{"formula": "ordered Cd0.25Zn0.75O", "sg": "Cm, No. 8", "case": "(100) biaxial strain, ε = -1%", "xc": "GGA-PBEsol", "calculated minimum vertical band gap [eV]": 0.230, "experiment": "Cd0.25Zn0.75O (alloy, P63mc): band gap 2.46 eV (film, near-band-edge luminescence)"}
{"formula": "GeSi2O6", "sg": "C222", "case": "+3% uniaxial strain along [010], other dimensions held", "xc": "HSE06@PBE", "calculated minimum vertical band gap [eV]": 6.219}
{"formula": "rh-In2O3", "case": "(0001) biaxial strain, ε = -1.6%", "xc": "HSE06@PBE", "calculated minimum vertical band gap [eV]": 2.739, "experiment": "In2O3 (Ia-3): optical gap 3.75 eV (undoped)"}
{"formula": "ordered Ge0.625Si0.375", "sg": "P3m1, No. 156", "case": "(0001) biaxial strain, ε = +1.2%", "xc": "HSE06@PBE", "calculated minimum vertical band gap [eV]": 0.747}
{"formula": "Zn2HfSnO6", "sg": "R3, No. 146", "case": "(0001) biaxial strain, ε = -1%", "xc": "HSE06@PBE", "calculated minimum vertical band gap [eV]": 4.625}
{"formula": "SrHF", "sg": "F-43m, No. 216", "xc": "PBE0", "calculated minimum vertical band gap [eV]": 6.997}
{"formula": "GeBiInS4", "sg": "R3m, No. 160", "xc": "rev-vdW-DF2", "calculated minimum vertical band gap [eV]": 0.189}
{"formula": "Sc3Zn2CdGa3O12", "sg": "Cm, No. 8", "case": "-2% strain applied along the [010] axis", "xc": "HSE06", "calculated minimum vertical band gap [eV]": 3.893}
{"formula": "MoS2", "case": "2D form", "xc": "PW91", "calculated minimum vertical band gap [eV]": 1.679}
{"formula": "Pb3Si3N8", "sg": "P-6, No. 174", "xc": "GGA-PBEsol", "remark": "doubtful: the gap is so narrow that the bands may be crossed or inverted", "calculated minimum vertical band gap [eV]": 0.077}
{"formula": "YAl3N4", "sg": "Pm, No. 6", "case": "lattice fixed to that of InAl3N4", "xc": "WC", "calculated minimum vertical band gap [eV]": 3.258}
{"formula": "Li2TaSbO6", "sg": "R3, No. 146", "case": "(0001) biaxial strain, ε = -0.5%", "xc": "LDA", "calculated minimum vertical band gap [eV]": 3.628}
{"formula": "delafossite ScCuO2", "sg": "R-3m, No. 166", "case": "under 6 GPa", "xc": "r2SCANh", "calculated minimum vertical band gap [eV]": 3.288, "experiment": "ScCuO2 (3-layer polytype, R-3m) at ambient pressure: optical gap 3.88 eV (powder, UV-vis absorption spectra)"}
{"formula": "zinc blende BP", "xc": "GW (G0W0 from PBE)", "calculated minimum vertical band gap [eV]": 4.290, "experiment": "BP (F-43m): smallest direct gap 4.25 eV (film, photo- and electroreflectance)"}
{"formula": "tetragonal HfO2", "case": "under +3% shear between [001] and [100]", "xc": "GW (G0W0 from PBE)", "calculated minimum vertical band gap [eV]": 6.444, "experiment": "unstrained HfO2 (phase not stated): smallest direct gap 5.9 eV"}
{"formula": "SnZrF6", "case": "sheet, -1% biaxial strain in its plane", "xc": "HSE06@PBE", "calculated minimum vertical band gap [eV]": 6.431}
{"formula": "K2AgBi", "sg": "Cmcm, No. 63", "case": "+1.5% [100] uniaxial strain, lateral dimensions fixed", "xc": "HSE06@PBE", "calculated minimum vertical band gap [eV]": 1.425}
{"formula": "LiScS2", "sg": "P3m1, No. 156", "case": "+1.5% biaxial strain parallel to (0001), zero out-of-plane strain", "xc": "vdW-DF-cx", "calculated minimum vertical band gap [eV]": 1.529}
{"formula": "β-GaS", "sg": "P63/mmc", "case": "+1.5% biaxial strain in the (0001) plane", "xc": "HSE06@PBE", "calculated minimum vertical band gap [eV]": 2.152, "experiment": "unstrained GaS (P63/mmc): smallest direct gap 3.05 eV"}
{"formula": "LiLaSn2O6", "sg": "P4/mmm, No. 123", "xc": "TPSS", "calculated minimum vertical band gap [eV]": 2.189}
{"formula": "Ge2SiN4", "sg": "I-42d, No. 122", "case": "-2.25% biaxial strain parallel to (100), zero out-of-plane strain", "xc": "r²SCAN", "calculated minimum vertical band gap [eV]": 3.649}
{"formula": "SnSiGe", "sg": "Cm, No. 8", "case": "(100) biaxial strain, ε = -0.8%", "xc": "r²SCAN", "calculated minimum vertical band gap [eV]": 0.544}
{"formula": "Zr2SnTiO8", "sg": "I-42m, No. 121", "xc": "PBE+U", "calculated minimum vertical band gap [eV]": 2.278}
{"formula": "Ga2B3P5", "sg": "Imm2, No. 44", "xc": "r²SCAN", "calculated minimum vertical band gap [eV]": 0.943}
{"formula": "ordered Cd0.5Zn0.5Se0.5Te0.5", "sg": "R3m, No. 160", "xc": "HSE06@PBE", "calculated minimum vertical band gap [eV]": 1.464}
{"formula": "α-HScO2", "sg": "Pnma", "xc": "GGA-PBE", "calculated minimum vertical band gap [eV]": 4.670}
{"formula": "brookite TiO2", "sg": "Pbca", "case": "+3% biaxial strain in the (100) plane", "xc": "HSE06", "calculated minimum vertical band gap [eV]": 4.066, "experiment": "unstrained TiO2 (brookite, Pbca): band gap 3.0 eV"}
{"formula": "CdSeO4", "sg": "Cmcm, No. 63", "case": "+1.5% strain applied along the [100] axis", "xc": "PBE+D3(BJ)", "calculated minimum vertical band gap [eV]": 1.902}
{"formula": "ordered Mg0.5Zn0.5O", "sg": "R-3m, No. 166", "xc": "PBE0", "calculated minimum vertical band gap [eV]": 4.838, "experiment": "Mg0.5Zn0.5O (alloy, P63mc): band gap 4.5 eV (film)"}
{"formula": "HfSSe", "case": "2D form, under an in-plane biaxial strain of +1.5%", "xc": "HSEsol", "calculated minimum vertical band gap [eV]": 2.368}
{"formula": "ordered Mg0.5Zn0.5Te", "sg": "R3m, No. 160", "case": "under 1.5 GPa", "xc": "HSE06@PBE", "calculated minimum vertical band gap [eV]": 2.331}
{"formula": "Rb2YCuCl6", "sg": "Fm-3m, No. 225", "xc": "HSE06", "calculated minimum vertical band gap [eV]": 4.479}